Simulation summary

## HgZnPo2O6 (space group R3)
r2SCAN+D4 results
calculated band-gap energy: 2.65 eV

## Li2PdO3 (space group C2/m)
HSE06 hybrid DFT results
calculated band-gap energy: 3.20 eV
lab value: band gap 2.29 eV (UV-vis diffuse reflectance)

## TmRhSi$_{3}$ (space group I4mm)
r2SCAN meta-GGA results
remark: 4f levels left out
calculated band-gap energy: 0.00 eV

## SrSc$_{2}$Se$_{4}$ (space group Pnma), start: r²SCAN
GW (G0W0 from r2SCAN) results
calculated band-gap energy: 2.35 eV

## ScAlO$_{3}$ (space group R3m)
r2SCAN+rVV10 results
calculated band-gap energy: 4.59 eV

## KGaF$_{4}$ (space group P2$_{1}$/m)
r2SCAN+rVV10 results
calculated band-gap energy: 6.53 eV

## YCo$_{3}$ (space group R$\bar{3}$m)
r2SCAN meta-GGA results
calculated band-gap energy: 0.00 eV

## InOBr (space group Pmmn)
TASK results
calculated band-gap energy: 3.81 eV

## CsInZr$_{2}$O$_{6}$ (space group Immm)
r2SCAN+rVV10 results
calculated band-gap energy: 4.34 eV

## PaN2 (space group Fm-3m)
HSE06 hybrid DFT results
calculated band-gap energy: 0.00 eV

## HgHf$_{2}$TiS$_{6}$ (space group R$\bar{3}$)
HSE06 hybrid DFT results
calculated band-gap energy: 0.73 eV

## TlMgCl$_{3}$ (space group Pnma)
r2SCAN meta-GGA results
calculated band-gap energy: 4.81 eV